{"formula": "ThPdGe", "sg": "P63/mmc", "xc": "the learned potential PET-MAD, at its own relaxed structure and not DFT's", "volume by a learned potential [Å³ per atom]": 21.58, "formation energy by a learned potential [eV per atom]": -1.017, "energy above rivals by a learned potential [meV per atom]": -100}
{"formula": "Ir4Ge9Te3", "sg": "R3", "xc": "the learned potential PET-MAD, at its own relaxed structure and not DFT's", "volume by a learned potential [Å³ per atom]": 22.28, "formation energy by a learned potential [eV per atom]": -0.181, "energy above rivals by a learned potential [meV per atom]": 110}
{"formula": "trigonal zirconium gold phosphide (Zr4Au2P3)", "sg": "P-3m1, No. 164", "xc": "the learned potential PET-MAD, at its own relaxed structure and not DFT's", "volume by a learned potential [Å³ per atom]": 19.54, "formation energy by a learned potential [eV per atom]": -1.160, "energy above rivals by a learned potential [meV per atom]": 94}
{"formula": "NaBiO3", "sg": "Pnnm", "xc": "the learned potential PET-MAD, at its own relaxed structure and not DFT's", "volume by a learned potential [Å³ per atom]": 13.02, "energy above rivals by a learned potential [meV per atom]": 133, "experiment": "NaBiO3 (R-3): volume = 14.30 Å³/atom (diffraction)"}
{"formula": "tetragonal nickel silicide (Ni12Si5)", "sg": "I4/m, No. 87", "xc": "the learned potential PET-OMATPES, at its own relaxed structure and not DFT's", "volume by a learned potential [Å³ per atom]": 10.99, "formation energy by a learned potential [eV per atom]": -0.476, "energy above rivals by a learned potential [meV per atom]": 7}
{"formula": "trigonal Ru-Pt-Al compound RuPt2Al3", "sg": "P-3m1, No. 164", "xc": "the learned potential PET-MAD, at its own relaxed structure and not DFT's", "volume by a learned potential [Å³ per atom]": 13.96, "formation energy by a learned potential [eV per atom]": -0.975, "energy above rivals by a learned potential [meV per atom]": 40}
{"formula": "rhombohedral Ge3 Ir2 Sb3", "sg": "R3, No. 146", "xc": "the learned potential PET-MAD, at its own relaxed structure and not DFT's", "volume by a learned potential [Å³ per atom]": 22.73, "formation energy by a learned potential [eV per atom]": -0.138, "energy above rivals by a learned potential [meV per atom]": 157}
{"formula": "orthorhombic lutetium rhodium boride (LuRhB)", "sg": "Pnma, No. 62", "xc": "the learned potential PET-MAD, at its own relaxed structure and not DFT's", "volume by a learned potential [Å³ per atom]": 14.88, "formation energy by a learned potential [eV per atom]": -0.695, "energy above rivals by a learned potential [meV per atom]": 183}